* β-Si3N4 (P63/m), +0.5% uniaxial strain along [0001]: non-SCC DFTB (tight binding) volume 10.5 Å³/atom; vs experiment: unstrained Si3N4 (P63/m): volume 10.39 Å³/atom (200 K, diffraction)
* PbSnNb2O6 (P4/mmm): MACE-MPA-0 (machine-learned potential) energy of formation -2.02 eV/atom
* CuZn2O3 (Cm): RPBE largest spin moment on one atom 0.015 μB
* calcium chloride (Fm-3m): PBE0@PBE calculated band gap 7.18 eV; vs experiment: CaCl2 (Pnnm): band gap 10.5 eV (single crystal, XPS and quantum yield)
* SnGeSi6 (R3m): LDA elastic constant C33 167.8 GPa, elastic constant C44 48.78 GPa, Poisson's ratio (Hill average) 0.236, Vickers hardness (empirical estimate) 8.062 GPa, longitudinal speed of sound in a polycrystal 6.696 km/s, transverse speed of sound in a polycrystal 3.937 km/s
* rhombohedral antimony, +1% [11-20] uniaxial strain: GGA-PBEsol lattice constant a 4.310 Å, lattice constant c 10.98 Å, density 6.822 g/cm³, mean distance to the nearest neighbour 2.914 Å, shortest distance from Sb to its first shell of neighbours 2.914 Å, longest distance from Sb to its first shell of neighbours 3.292 Å; vs experiment: unstrained Sb (rhombohedral, R-3m): density 6.7 g/cm³ (293 K); unstrained Sb (trigonal, R-3m): a = 4.307, c = 11.273 Å
* KScHf2O6 (Pmm2): GGA-PBEsol volume 13.8 Å³/atom
* Gd2MnFeSi2 (P-4m2): GGA-PBEsol volume 17.6 Å³/atom
* Au3TaS2Te2 (Cmm2), -2.4% isotropic strain within the (010) plane: r²SCAN longest distance from Te to its first shell of neighbours 2.746 Å, strain normal to the (010) plane 1.587 %
* Zn4Ga7Al (Amm2), cell parameters taken from Au4Ga7Al: GGA-PBEsol mean distance to the nearest neighbour 2.627 Å, mean distance from the Zn site to its 8 nearest neighbours 2.636 Å
* SrGa2Al2 (C2/m): SevenNet-l3i5 (machine-learned potential) energy of formation -0.35 eV/atom
* δ′-dititanium nitride (I41/amd), +3% isotropic strain within the (001) plane: LDA density of states within about 0.2 eV of the Fermi level 0.486 states/eV per atom, energy relative to the unstrained cell 31.72 meV/atom, mean in-plane stress, positive in tension 12.84 GPa
* CdZnO2 (P3m1), -1.5% biaxial strain in the (0001) plane: GGA-PBEsol lowest optical phonon at the zone centre (negative if imaginary) 60.80 cm⁻¹
* MoReSe4 (P21/m): PBE+D3(BJ) energy of formation -0.42 eV/atom
* TiNbSiGe (Pmmm): GGA-PBEsol energy of formation -0.45 eV/atom
* NiBi2Te4, sheet: vdW-DF density of states within about 0.2 eV of the Fermi level 0.718 states/eV per atom